Formula, Symmetry, observed, Theory, Mean atomic volume [A^3/atom]
CaCuRh, #74, -, r²SCAN+rVV10, 16.7
N2ScZr, #194, -, DFT (r2SCAN), 11.7
Cd4MgS5, #82, -, DFT (r2SCAN), 24.8
Ca2Pt2Sb, #71, -, DFT (r2SCAN), 22.4
AsSc2Si, #63, -, DFT (r2SCAN), 19.4
CsHgS3Y, #63, -, HSE06+D3, 27.0
BaIn2Bi, Cmcm, -, r²SCAN+rVV10, 33.9
Ge5Se6, #12, -, DFT (r2SCAN), 22.8
In2Lu, #65, -, r²SCAN+rVV10, 23.6
In4S2Se3, #12, -, r²SCAN+rVV10, 24.4
Cu2GeHgSTe3, #8, -, DFT (r2SCAN), 26.3
Ca2IrO4, #189, volume 11.70 Å³/atom (diffraction), DFT (r2SCAN), 12.0